PBE+U run on monoclinic Cs₂Na₂VO₄ [C2/m, monoclinic] finished: magnetic moment = 0.11 μB per atom
r2SCAN run on fcc cobalt finished: volume = 10.8 A^3/atom; vs expt.: volume 11.13 Å³/atom (diffraction)
r2SCAN run on hexagonal K₅NaTe₃ [P6̄2m, hexagonal] finished: theoretical E_g (direct) = 1.563 eV
MACE-MPA-0 (machine-learned potential) run on hexagonal Ni₂AsSb [P6̄m2, hexagonal], under 8 GPa pressure finished: volume = 15.2 A^3/atom
PBE run on hexagonal Sc₁₀Ge₃Si₃ [P6̄2m, hexagonal] finished: ΔH_f = -0.81 eV/atom
PBE run on monoclinic V₂FeNiS₂ [Pm, monoclinic] (remark: doubtful) finished: largest local spin magnetic moment μ_spin = 1.271 μB
PBE run on wurtzite indium antimonide, (112̄0) plane strained biaxially by +0.5% finished: lowest zone-center optical phonon frequency (negative if imaginary) = 30.04 cm⁻¹
PBEsol run on tetragonal TiW [P4/mmm, tetragonal] finished: volume = 16.0 A^3/atom